DFT results

At the PBEsol level, Pd1 Pt1 Ti2 in P4/mmm (remark: without LO-TO splitting) shows a highest zone-center phonon of 284 cm-1.
According to r²SCAN+D3(BJ), WVMo2S8 in P-6m2 (on the lattice of WHfMo2S8) has a mean distance to the nearest neighbour of 2.412 Å and a mean distance from the V site to its 6 nearest neighbours of 2.380 Å.
According to DD-r²SCANH, Nb1 O6 Rb2 Ta1 in R3m has a calculated smallest direct gap of 4.096 eV.
According to r2SCAN, Ge1 Se4 Si3 Th4 in C2/m (remark: doubtful: the cell and its end members may not have kept one structure) has an energy of mixing from ThSiSe and ThGeSe in the I4/mmm structure of 1.417 meV/atom.
According to r2SCAN, Cd3STe2 in Cmc21 (remark: without LO-TO splitting) has a highest zone-center phonon of 265 cm-1.
According to PET-OMat-S (machine-learned potential), Al1 As3 Ga3 N1 in Pmm2 has a formation energy of -0.22 eV/atom.
According to r²SCAN+D3(BJ), Ge1 Sn1 in Pmna (under uniaxial strain of +2% in the [010] direction) has a volume of 28.6 Å³/atom.
According to r2SCAN, Al1 As3 Ni4 in P-6m2 has a formation energy of -0.33 eV/atom.
At the LDA level, Ir1 Rh1 in P-6m2 shows a volume of 13.6 Å³/atom.
At the HSE06 level, Cu3 Hf1 S4 in P-43m (at the lattice parameters of HfAg3S4) (remark: without LO-TO splitting) shows a highest zone-center phonon of 396 cm-1.
At the mTASK level, half-Heusler LaPtBi in F-43m shows a calculated band gap of 0.00 eV.
According to PET-OMat-S (machine-learned potential), Pt3 Ti2 in I4/mmm has a bulk modulus of 185 GPa.
According to rev-vdW-DF2, FeSi in Pm-3m (-2% biaxial strain in the (111) plane) has a calculated band gap of 0.00 eV. Measurements on FeSi (cubic) find a band gap of 0.06 eV (approximate, at or below 100 K; gap disappears on warming).
At the r2SCAN level, Cd1 Hg1 Se2 Te1 Zn1 in Cm shows a density of 6.384 g/cm³, a mean distance to the nearest neighbour of 2.591 Å, a lattice constant a of 22.56 Å, a lattice constant b of 4.310 Å, a lattice constant c of 7.516 Å and a β of the conventional cell of 109.1 °.
According to PET-OMat-S (machine-learned potential), Y4Hf3ZrSb4 in C2/m (remark: without LO-TO splitting) has a highest zone-center phonon of 196 cm-1.
According to PET-OMat-S (machine-learned potential), Co1 Si1 V1 in F-43m has a longitudinal speed of sound in a polycrystal of 7.430 km/s, a transverse speed of sound in a polycrystal of 4.068 km/s and an elastic Debye temperature of 570.3 K.
At the PBEsol+U level, Cr1 Cu2 Ga1 O4 in C2/m shows a magnetic moment of 0.00 μB/atom.
According to PBEsol, RuAg3 in P-6m2 has an elastic Debye temperature of 286.3 K.
At the sX-LDA level, wurtzite GaP in P63mc (+1% biaxial strain in the (11-20) plane) shows a calculated band gap of 1.69 eV. When GaP (P63mc) is measured, the band gap is 2.19 eV (nanostructure, film, 10 K, photoluminescence excitation).
According to LDA, S8 Ta1 V2 W1 in Pmm2 ((010)-plane biaxial strain: +1.6%) has a magnetic moment of 0.00 μB/atom.
According to PBEsol, Cu3TiS2Te2 in Cmm2 has a formation energy of -0.49 eV/atom.
According to HSE06, Au5Ni in P4/mmm (on the lattice of Pt5Ni) (remark: without LO-TO splitting) has a highest zone-center phonon of 266 cm-1.
According to PET-OMat-S (machine-learned potential), Hf1 N4 Ta4 Zr3 in I4mm has a bulk modulus of 203 GPa.
According to r2SCAN, Nb1 P2 in Immm has a density of states within about 0.2 eV of the Fermi level of 0.146 states/eV per atom, a Drude plasma energy (mean over directions) of 1.925 eV and a resistivity times mean free path, ρλ (mean over directions) of 58.43 10⁻¹⁶ Ω m².